DFT results

[DFT (PBE)] HfGeO4 (F222): volume = 12.6 Å³/atom; vs experiment: HfGeO4 (I41/a): volume 10.34 Å³/atom (diffraction)
[DFT (PBE)] monoclinic HfVO4(010) surface (Pc), 14.8-Å-thick slab: mean distance to the nearest neighbour = 1.883 Å, distance between the film's outermost nuclei = 14.35 Å, shortest distance between two atoms = 1.731 Å
[DFT (PBEsol)] hexagonal FeCo5(11-20) surface (P-6m2), 3.7-Å-thick slab: work function = 4.42 eV
[PET-OMat-S (machine-learned potential)] cubic Ti2ReRu (Fm-3m): volume = 14.9 Å³/atom